Computed values

GeSiCSn (P3m1, #156), +3.6% strain along [0001], no Poisson relaxation | PBE+D3(BJ) | density of states within about 0.2 eV of the Fermi level: 0.092 states/eV per atom | energy relative to the unstrained cell: 16.64 meV/atom | uniaxial stress, positive in tension: 7.407 GPa
ZnRhY2 (P4/mmm, #123), biaxial ε_∥ = -3%, (001) plane | DFT (PBEsol) | density of states within about 0.2 eV of the Fermi level: 0.689 states/eV per atom
PtNbSe2Te2 (P3m1, #156) | DFT-LDA | density of states within about 0.2 eV of the Fermi level: 0.551 states/eV per atom
Nb2TaTiN4 (P3m1, #156), biaxial ε_∥ = -1.5%, (0001) plane | r2SCAN+D3(BJ) | density of states within about 0.2 eV of the Fermi level: 0.236 states/eV per atom | energy relative to the unstrained cell: 11.27 meV/atom | mean in-plane stress, positive in tension: -12.21 GPa
FeMn5Ge2 (Amm2, #38), applied [100]–[010] shear of +3% | DFT (PBEsol) | density of states within about 0.2 eV of the Fermi level: 0.831 states/eV per atom | spin polarisation near the Fermi level: 22.93 % | largest spin moment on one atom: 1.610 μB | energy relative to the unstrained cell: 2.469 meV/atom | shear stress: 2.256 GPa
Ni3Ru3ZrSc (P-4m2, #115), at 7.5 gigapascals | r2SCAN meta-GGA | density of states within about 0.2 eV of the Fermi level: 0.890 states/eV per atom
Cs2AgGaCl6 (P4/mmm) | WC | density of states within about 0.2 eV of the Fermi level: 0.111 states/eV per atom
Sc3CoC4 (Immm), -1% biaxial strain in the (001) plane | DFT-LDA | density of states within about 0.2 eV of the Fermi level: 0.398 states/eV per atom
AlGa3Ni2La2 (Amm2, #38) | DFT (PBEsol) | density of states within about 0.2 eV of the Fermi level: 0.695 states/eV per atom
RhBaSrO4 (I4mm, #107), fixed SrPbRhO4 cell | DFT (PBE) (remark: doubtful) | density of states within about 0.2 eV of the Fermi level: 0.548 states/eV per atom | spin polarisation near the Fermi level: -21.52 % | largest spin moment on one atom: 0.386 μB
BiAg3 (Pmm2, #25) | DFT-LDA | density of states within about 0.2 eV of the Fermi level: 0.304 states/eV per atom | mean Fermi velocity: 9.580 10⁵ m/s
MnCuP (P4/nmm, #129), +2.4% strain along [100], no Poisson relaxation | DFT (PBE) | density of states within about 0.2 eV of the Fermi level: 0.276 states/eV per atom | largest spin moment on one atom: 2.986 μB | energy relative to the unstrained cell: 3.021 meV/atom | uniaxial stress, positive in tension: 3.576 GPa
WMoP2I2 (P-6m2), on the lattice of WMoAs2I2 | rev-vdW-DF2 | density of states within about 0.2 eV of the Fermi level: 0.945 states/eV per atom
rock-salt hafnium(III) nitride | PBE+SOC | density of states within about 0.2 eV of the Fermi level: 0.300 states/eV per atom | mean Fermi velocity: 10.75 10⁵ m/s
VGaGe2 (R3m, #160), fixed InVGe2 cell | DFT-LDA | density of states within about 0.2 eV of the Fermi level: 0.565 states/eV per atom | mean Fermi velocity: 3.730 10⁵ m/s
Li2O3 (Pn-3m, #224), fixed Ag2O3 cell | r2SCAN+D3(BJ) (remark: doubtful) | density of states within about 0.2 eV of the Fermi level: 0.619 states/eV per atom
CoB (Pnma) | DFT (PBEsol) (remark: doubtful) | density of states within about 0.2 eV of the Fermi level: 0.215 states/eV per atom
cubic double perovskite strontium chromium rhenium oxide, +2.4% biaxial (110) strain at constant perpendicular cell length | DFT (PBEsol) (remark: doubtful) | density of states within about 0.2 eV of the Fermi level: 0.573 states/eV per atom | energy relative to the unstrained cell: 17.06 meV/atom | mean in-plane stress, positive in tension: 9.766 GPa
ordered MnSi0.5Ge0.5 (P2_1, #4), applied [100]–[010] shear of +1.12% | DFT (PBE) | density of states within about 0.2 eV of the Fermi level: 0.690 states/eV per atom | spin polarisation near the Fermi level: -42.60 % | largest spin moment on one atom: 1.132 μB | energy relative to the unstrained cell: 0.604 meV/atom | shear stress: 1.390 GPa
CuCdO2 (P3m1, #156) | r2SCAN meta-GGA | density of states within about 0.2 eV of the Fermi level: 0.833 states/eV per atom | mean Fermi velocity: 1.709 10⁵ m/s
MnP-type nickel monosilicide | r2SCAN meta-GGA | density of states within about 0.2 eV of the Fermi level: 0.238 states/eV per atom
delta-niobium(III) nitride | DFT (PBEsol) | density of states within about 0.2 eV of the Fermi level: 0.479 states/eV per atom | shear modulus (Hill average): 136.9 GPa | Young's modulus (Hill average): 361.6 GPa | elastic constant C12: 146.4 GPa | elastic constant C44: 79.94 GPa | Poisson's ratio (Hill average): 0.321; vs measured: shear modulus 165 GPa (Voigt average of elastic constants measured by neutron scattering), Young's modulus 360 GPa (cubic, 298 K), C12 134 GPa (295 K, neutron scattering), C44 117 GPa (295 K, neutron scattering), Poisson's ratio 0.26 (sound velocity)
PtWSe4 (P2/m) | vdW-DF2 | density of states within about 0.2 eV of the Fermi level: 0.591 states/eV per atom
TiC (P63/mmc) | rVV10 | density of states within about 0.2 eV of the Fermi level: 0.132 states/eV per atom
NiAl (Pm-3m), on the lattice of PdAl | PW91 | density of states within about 0.2 eV of the Fermi level: 0.495 states/eV per atom | mean Fermi velocity: 6.678 10⁵ m/s | largest spin moment on one atom: 0.000 μB
FeMnY2O6 (Fm-3m, #225) | DFT (PBEsol) | density of states within about 0.2 eV of the Fermi level: 0.269 states/eV per atom | spin polarisation near the Fermi level: -77.63 % | largest spin moment on one atom: 3.346 μB
B32 CdLi | DFT-LDA | density of states within about 0.2 eV of the Fermi level: 0.328 states/eV per atom | mean Fermi velocity: 10.29 10⁵ m/s
InNbCSn (P3m1, #156), at 0.5 gigapascals | optB86b-vdW | density of states within about 0.2 eV of the Fermi level: 0.473 states/eV per atom | mean Fermi velocity: 3.573 10⁵ m/s
VMnS4 (Cmmm, #65) | DFT-LDA | density of states within about 0.2 eV of the Fermi level: 0.811 states/eV per atom | spin polarisation near the Fermi level: -13.93 % | largest spin moment on one atom: 1.235 μB
copper indium oxide (P4mm, #99), at 1.5 gigapascals | DFT (PBE) | density of states within about 0.2 eV of the Fermi level: 0.334 states/eV per atom | mean Fermi velocity: 5.224 10⁵ m/s
IrPdRu2Si2 (P-6m2, #187) | DFT-LDA | density of states within about 0.2 eV of the Fermi level: 0.941 states/eV per atom
SrNi2As2 (I4/mmm) | DFT (PBEsol) | density of states within about 0.2 eV of the Fermi level: 0.533 states/eV per atom | Drude plasma energy (mean over directions): 4.566 eV | Drude plasma energy (in the basal plane): 4.268 eV | Drude plasma energy (along c): 5.111 eV | resistivity times mean free path, ρλ (mean over directions): 12.83 10⁻¹⁶ Ω m² | resistivity times mean free path, ρλ (in the basal plane): 13.87 10⁻¹⁶ Ω m²